DFT results

At the SevenNet-0 (machine-learned potential) level, Hf2ZrNbO8 [R3m] shows a shear modulus (VRH average) of 96.67 GPa, an E_Hill of 255.1 GPa, an elastic stiffness c11 of 354.6 GPa, an elastic stiffness c12 of 154.0 GPa, an elastic stiffness c13 of 193.3 GPa and an elastic stiffness c33 of 326.8 GPa.
According to PBEsol, Cu₂InAlO₄ [C2/m] (+0.5% (010) biaxial strain) (remark: doubtful) has a mh* (harmonic average over directions) of 3.284 m_e.
According to r2SCAN+rVV10, PbTaCSn [R3m] has a ΔHf of 0.45 eV atom⁻¹.
At the vdW-DF-cx level, HfTiSe₄ [Cmmm] shows a theoretical bandgap energy of 0.00 eV.
At the GW (G₀W₀@PBE) level, Bi2Te2S [R-3m] (-0.8% biaxial strain in the (0001) plane) shows a theoretical bandgap energy of 0.41 eV. As measured, unstrained Bi2Te2S (R-3m) has a band gap of 0.22 eV (polycrystal, from the Seebeck coefficient against temperature).
According to r2SCAN, ReMoO₆ [P4/mmm] (+2% (001) biaxial strain) has a volume of 13.9 A^3/atom.
According to LDA, ZrSi₄CGe₄ [R3m] (under 3 GPa pressure) has a volume of 17.8 A^3/atom.
At the HSE06 level, diamond-cubic Si [Fd-3m] (at 1.5 GPa) shows a theoretical bandgap energy of 1.11 eV. Experiment gives Si (diamond cubic, Fd-3m) at ambient pressure a band gap of 1.1 eV.
At the MEAM (force field) level, hcp yttrium [P6₃/mmc] (-1.2% (0001) biaxial strain) shows a lowest zone-centre optic mode frequency (negative when imaginary) of 96.71 cm⁻¹.
According to rigid-ion Morse (force field), lithium iron dioxide [P6₃mc] (remark: not the ground state) has a volume of 8.6 A^3/atom.
At the PBE+U level, Ba₅Fe₄CO₁₃ [Pm] shows a volume of 14.7 A^3/atom.
At the r2SCAN level, 2H-LiNbS₂ shows a volume of 16.0 A^3/atom. Measurements on LiNbS2 (P63/mmc) find a volume of 15.49 Å³/atom (diffraction).
At the PET-OMat-S (machine-learned potential) level, CuCdSb [F-43m] shows a ΔHf of 0.00 eV atom⁻¹.
According to PBEsol, PbGe [F-43m] has a density of states within about 0.2 eV of the Fermi energy of 0.177 states/eV per atom and a Fermi velocity averaged over the Fermi surface of 8.195 10⁵ m/s.
At the PBE level, Y₆ScGaN₈ [C2/m] (-0.5% uniaxial strain parallel to [001]) shows a conduction-band effective mass of 0.22 m_e.
At the SevenNet-l3i5 (machine-learned potential) level, ZrTiO4 [I-4m2] (+1% uniaxial strain along [110]) (remark: without LO-TO splitting) shows a highest Γ-point phonon frequency of 633 cm⁻¹. Experiment gives unstrained ZrTiO4 (zirconium titanate, Zr/Ti disordered, Pbcn) a highest zone-centre phonon of 790 cm⁻¹ (powder, Raman spectroscopy).